Relaxed structures from a DFT study of AlAs (F-43m) with Ge on 3.12% of the As sites (6.8×10²⁰ cm⁻³); periodic array of neutral dopants, at the undoped r2SCAN lattice

They can include metastable forms, forms that only their symmetry keeps from distorting, and reference structures, such as a clean host or a free molecule. Many lattices were held, and may come from another functional.

A doped cell (32 Al, 31 As and 1 Ge atoms), relaxed in r2SCAN on the undoped crystal's lattice:
64
Lattice="11.3574 0 0 0 11.3574 0 0 0 11.3574" pbc="T T T"
Al 5.675 -0.001 -0.001
Al 2.838 2.835 -0.001
Al 8.516 2.841 -0.001
Al 0.001 5.683 -0.001
Al 5.681 5.677 -0.001
Al 8.522 8.519 -0.001
As 1.417 1.425 1.425
As 7.099 1.42 1.42
As 4.259 4.259 1.42
As 9.938 4.259 1.42
As 1.422 7.093 1.425
As 7.098 7.098 1.42
As 4.264 9.935 1.425
As 9.932 9.94 1.425
Al 2.838 -0.001 2.835
Al 8.516 -0.001 2.841
Al 0.001 2.841 2.841
Al 5.678 2.838 2.838
Al 2.839 5.677 2.841
Al 8.519 5.68 2.838
Al 0.001 8.519 2.835
Al 5.681 8.519 2.841
As 4.259 1.42 4.259
As 9.938 1.42 4.259
As 1.42 4.259 4.259
As 7.098 4.259 4.259
As 4.259 7.098 4.259
As 9.938 7.098 4.259
As 1.42 9.938 4.259
As 7.098 9.938 4.259
Al 0.001 -0.001 5.683
Al 5.681 -0.001 5.677
Al 2.839 2.841 5.677
Al 8.519 2.838 5.68
Al 0.001 5.677 5.677
Al 5.678 5.68 5.68
Al 2.838 8.519 5.683
Al 8.516 8.519 5.677
As 1.422 1.425 7.093
As 7.098 1.42 7.098
As 4.259 4.259 7.098
As 9.938 4.259 7.098
As 1.417 7.093 7.093
As 7.099 7.098 7.098
As 4.264 9.94 7.093
As 9.932 9.935 7.093
Al 8.522 -0.001 8.519
Al 0.001 2.835 8.519
Al 5.681 2.841 8.519
Al 2.838 5.683 8.519
Al 8.516 5.677 8.519
Al 0.01 8.528 8.528
Al 5.675 8.519 8.519
Al 2.829 11.347 8.528
As 4.264 1.425 9.935
As 9.932 1.425 9.94
As 1.42 4.259 9.938
As 7.098 4.259 9.938
As 4.264 7.093 9.94
As 9.932 7.093 9.935
Ge 1.42 9.938 9.938
As 7.098 9.938 9.938
Al 2.829 8.528 11.347
Al 0.01 11.347 11.347
